How well do first-principles methods describe C9H14ClNO4 (P-1)?

Volume
- measured: 9.43 Å³/atom (293 K, diffraction)
- calculated, r2SCAN+rVV10: 8.78 Å³/atom